Simulation summary

r²SCAN gives Bi12HfO20 (space group I23, No. 197) a mean atomic volume of 16.4 Å³/atom.
rVV10 gives C19Cr2Fe3O19Sb2 (space group P-1, No. 2) (-1% uniaxial strain along [010]) (remark: doubtful: the cell isn't fully relaxed) a mean atomic volume of 15.6 Å³/atom. Experiment gives unstrained C19Cr2Fe3O19Sb2 (P-1) a volume of 16.67 Å³/atom (293 K, diffraction).
PET-OMat-S (machine-learned potential) predicts that NbW3Mo (space group Fmm2) (at 2 GPa) has a mean atomic volume of 16.3 Å³/atom.
GGA-PBEsol gives CrMoP2 (space group P-6m2, No. 187) (P-6m2 order with 19% unlike pairs) a mean atomic volume of 13.0 Å³/atom.
rMS-RPBEl predicts that kullerudite (NiSe2) has a mean atomic volume of 17.8 Å³/atom. When NiSe2 (Pa-3) is measured, the volume is 17.65 Å³/atom (diffraction).
r²SCAN+rVV10 gives B3N2As (space group R32) a mean atomic volume of 13.3 Å³/atom.
GGA-PBEsol predicts that Ni7Ge2Si2 (space group P3m1, No. 156) has a mean atomic volume of 11.6 Å³/atom.
GGA-PBEsol gives WRu8 (space group I4/mmm, No. 139) a mean atomic volume of 13.6 Å³/atom.
r²SCAN gives MnNi3 (space group I4/mmm, No. 139) (remark: doubtful) a mean atomic volume of 11.2 Å³/atom. In experiments on MnNi3 (Pm-3m), the volume is 11.60 Å³/atom (diffraction).
PET-OMat-S (machine-learned potential) gives Fe5CoPd2Ni2 (space group P4/mmm, No. 123) a mean atomic volume of 12.3 Å³/atom.
GGA-PBEsol predicts that Al3BNP3 (space group Cm, No. 8) has a mean atomic volume of 15.5 Å³/atom.
r²SCAN gives Sc2GaAlN4 (space group I-4, No. 82) (-1.5% uniaxial strain along [110]) a mean atomic volume of 12.5 Å³/atom.
revTPSS gives γ-Si3N4 (space group Fd-3m) a mean atomic volume of 8.3 Å³/atom. As measured, Si3N4 (P63/m) has a volume of 10.39 Å³/atom (200 K, diffraction).
PET-OMat-S (machine-learned potential) predicts that BaMoAsO6 (space group P312, No. 149) has a mean atomic volume of 15.1 Å³/atom.
MACE-MPA-0+D3(BJ) (machine-learned potential) gives In4P2BiSb (space group Pmm2, No. 25) (-1% uniaxial strain along [100]) a mean atomic volume of 30.9 Å³/atom.
GGA-PBEsol predicts that Ni3Ir (space group Immm, No. 71) has a mean atomic volume of 11.4 Å³/atom.
LDA predicts that PbGeAs2 (space group I-42d, No. 122) has a mean atomic volume of 24.5 Å³/atom.
GGA-PBEsol predicts that Ag2O3 (space group Fdd2, No. 43) (+2% biaxial strain in the (100) plane) has a mean atomic volume of 12.6 Å³/atom. When unstrained Ag2O3 (Fdd2) is measured, the volume is 12.36 Å³/atom (diffraction).
SOGGA11 gives YTiTaO6 (space group P-31c) a mean atomic volume of 13.0 Å³/atom.
optB88-vdW predicts that BaPdS2 (space group Cmcm) (-2% biaxial strain in the (001) plane) has a mean atomic volume of 25.3 Å³/atom.
GGA-PBEsol gives cubic NaTaO3 a mean atomic volume of 12.3 Å³/atom. Experiment gives it a volume of 12.15 Å³/atom (diffraction).
rev-vdW-DF2 predicts that TaPt4S6Se4 (space group P3m1, No. 156) has a mean atomic volume of 19.8 Å³/atom.
r²SCAN gives ZnSnBi2 (space group P4/mmm, No. 123) a mean atomic volume of 27.0 Å³/atom.
r²SCAN gives Ta2NbW8 (space group C2/m, No. 12) (at 1.5 GPa) a mean atomic volume of 16.3 Å³/atom.